Calculated properties

We ran r2SCAN+rVV10 on LuCoC2 [Amm2] and found that its spin moment of Co is 0.00 μB.
As measured, RbCoF3 (phase not stated) has an ordered moment of 3 μB (for Co, 4.2 K). We ran HSE06 on RbCoF3 [Pm-3m] and found that its spin moment of Co is 2.66 μB.
Measurements on Co2SiO4 (Pnma) find an ordered moment of 3.9 μB (for Co, 4.2 K, Co1 (4a) site, neutron diffraction). We ran B3LYP on cobalt orthosilicate (Co2SiO4) [Pnma] and found that its spin moment of Co is 2.62 μB.
Experiment gives CoS2 (Pa-3) an ordered moment of 0.9 μB (pyrite type, for Co, neutron diffraction and NMR). We ran PBE0 on cattierite (cobalt disulfide) and found that its spin moment of Co is 1.03 μB.
We ran HSE06+D3 on Heusler GaTiCo2 and found that its spin moment of Co is 1.53 μB.
In the lab, SnMnCo2 (Fm-3m) shows an ordered moment of 0.75 μB (L2_1, for Co) and an ordered moment of 3.6 μB (L2_1, for Mn). When Heusler SnMnCo2 is calculated with r2SCAN, the spin moment of Co is 1.06 μB and the spin moment of Mn is 3.40 μB.
Experimentally, Co2Sr2O5 (Ima2) has an ordered moment of 3.12 μB (for Co, give or take 0.13, the larger of two, on the octahedral site, at 10 K, by neutron diffraction, on a powder). We ran revTPSS on brownmillerite-type Co2Sr2O5 [Ima2] and found that its spin moment of Co is 2.50 μB and its spin moment of O is 0.31 μB.
We ran OFR2 on Co2Si [Pnma] and found that its spin moment of Co is 0.69 μB.
When CoTiO3 (R-3) is measured, the ordered moment is 3.08 μB (for Co, at 1.5 K, by neutron diffraction, on a powder). When ilmenite cobalt(II) titanate is calculated with PBE+D3 (remark: D3 may have made this false), the spin moment of Co is 2.41 μB.
We ran rev-vdW-DF2 on cobalt monoboride (CoB) [Pnma] and found that its spin moment of Co is 0.00 μB.
In the lab, SnTiCo2 (Fm-3m) shows an ordered moment of 1.03 μB (for Co, Moment per Co). We ran B3LYP on Heusler SnTiCo2 [Fm-3m] and found that its spin moment of Co is 1.45 μB and its spin moment of Ti is 0.50 μB.
We ran r2SCAN on inverse spinel cobalt ferrite [Imma] and found that its spin moment of Co is 2.50 μB and its spin moment of Fe is 3.80 μB.